Within r²SCAN, FeZnSn2O6 (R3) is found to have a net magnetization of 0.41 μB per atom.
Within SevenNet-l3i5 (machine-learned potential), HgSn₂Pb₂Te₅ (Cm) is found to have a min. optical phonon freq. at Γ (imag. as negative) of 16.84 1/cm.
Within LAK, FeCoS2 (P-4m2) (remark: doubtful: it includes the strain energy of another functional's geometry) is found to have an E_form of -0.15 eV/atom.
GaB₄P₄Sb (I-4) was studied in vdW-DF-cx, where its calculated bandgap equals 1.06 eV.
AlInBeSe₃S (P1) was studied in GGA-PBEsol, where its ε_∞ (isotropic average) equals 6.777 and its zero-frequency electronic refractive index (directional average) equals 2.603.
Ga₂Ru (Fddd) (-1% biaxial strain in the (100) plane) was studied in HSE, where its calculated smallest direct gap equals 1.554 eV, its ΔE vs. the undeformed cell equals 3.525 meV/atom and its mean in-plane stress (negative in compression) equals -4.117 GPa.
Within r²SCAN, Au3Ag2 (C2/m) (at 4 GPa) is found to have a min. optical phonon freq. at Γ (imag. as negative) of 64.12 1/cm.
Within r²SCAN, 3R-GaAgO₂ is found to have a volume per atom of 12.0 Å³/atom. Measurements on GaAgO2 (Pna21) find a volume of 13.59 Å³/atom (293 K, diffraction).
La3N2Se (C2/m) was studied in r²SCAN, where its a equals 6.683 Å, its b-axis lattice constant equals 3.855 Å, its length of lattice vector c equals 10.01 Å, its mass per unit volume equals 6.742 g/cm³, its mean NN distance equals 2.686 Å and its average distance from Se to its 6 nearest neighbors equals 3.069 Å.
Within PBE0, CsGeSbI₆ (P312) (at 3 GPa) is found to have a calculated bandgap of 3.39 eV.
Ni₂Pt₂Co (I4mm) was studied in mBEEF, where its net magnetization equals 0.89 μB per atom.
Within r²SCAN, In₄AuNi (P4/mmm) is found to have a volume per atom of 21.5 Å³/atom.
TaKO₃ (Cmmm) was studied in GGA-PBEsol, where its S-wave velocity of the polycrystalline material equals 3.093 km s⁻¹ and its θ_D from elastic constants equals 433.8 K. Experiment gives TaKO3 (cubic perovskite, Pm-3m) a Debye temperature of 594 K (from elastic constants, low-temperature limit).
NiCaSe₂ (Cmcm) was studied in LDA (remark: doubtful: it includes the strain energy of another functional's geometry), where its E_form equals -0.99 eV/atom.
Within BEEF-vdW, SnMgO₃ (P2₁/m) (-2.4% uniaxial strain along [010], other dimensions held) (remark: without LO-TO splitting) is found to have a highest optical phonon frequency at Γ of 694 1/cm.
SnCdO₃ (R-3c) was studied in r²SCAN+rVV10, where its volume per atom equals 12.2 Å³/atom.
Within HSE, In3AlNAs3 (Pmm2) (at 2 GPa) is found to have a volume per atom of 22.2 Å³/atom.
Within rigid-ion Morse (force field), B-type Sc₂O₃ (C2/m) (+1.5% uniaxial strain along [001], other dimensions held) is found to have a ΔE vs. the undeformed cell of 3.154 meV/atom and an applied uniaxial stress (σ > 0 for tension) of 5.743 GPa.
Al₃GaAs₂PSb (Pm) was studied in GGA-PBEsol, where its longitudinal wave velocity of the polycrystalline aggregate equals 5.452 km s⁻¹, its S-wave velocity of the polycrystalline material equals 3.084 km s⁻¹ and its θ_D from elastic constants equals 355.6 K.
Within LDA+SOC, ZnTe (F-43m) (+1% uniaxial strain along [111]) is found to have a volume per atom of 27.3 Å³/atom. When unstrained ZnTe (F-43m) is measured, the volume is 28.22 Å³/atom (diffraction).
SnCd₂SSe₂ (P3m1) was studied in GGA-PBEsol, where its m_h* (harmonic average over directions) equals 0.544 m₀.
Within GGA-PBEsol, Ga₆PAs₅ (P-4m2) is found to have a volume per atom of 22.2 Å³/atom.
Within HSE, SnNi₂Sb (P-6m2) is found to have an E_form of -0.34 eV/atom.
YLaRbKTeS₃ (Pm) was studied in r²SCAN+rVV10, where its m_h* (harmonic average over directions) equals 0.553 m₀ and its ΔE_mix vs. P2/m KRbLaYTe₄ and P2/m KRbLaYS₄ equals 17.60 meV/atom.
In₆TiHfSc₄ (I4/mmm) was studied in r²SCAN (remark: without LO-TO splitting), where its highest optical phonon frequency at Γ equals 248 1/cm.
GaFe₅ (Cmmm) (+0.8% biaxial strain in the (001) plane) was studied in PBEsol+DMFT, where its highest long-lived on-site d-electron moment in the paramagnetic (PM) phase equals 2.251 μ_B and its largest instantaneous d-shell moment m_inst equals 2.578 μ_B.
Al₈P₄As₃Sb (P3m1) was studied in LDA, where its calculated bandgap equals 0.33 eV.
Within MACE-MPA-0 (machine-learned potential), CdGaAlSe3Te (P1) is found to have a volume per atom of 28.8 Å³/atom.
Within SevenNet-l3i5 (machine-learned potential), Pb2CdS2Se (Cm) (+2% biaxial strain in the (001) plane) is found to have a volume per atom of 27.8 Å³/atom.
NbAuAl2 (P4/mmm) (-1% biaxial strain in the (100) plane) was studied in GGA-PBEsol, where its volume per atom equals 15.7 Å³/atom.
Within MS0, Sc₂GeS (R-3m) is found to have a calculated bandgap of 0.00 eV.
PbK₂STe (P2₁/m) was studied in GGA-PBEsol, where its average electron effective mass equals 0.35 m₀.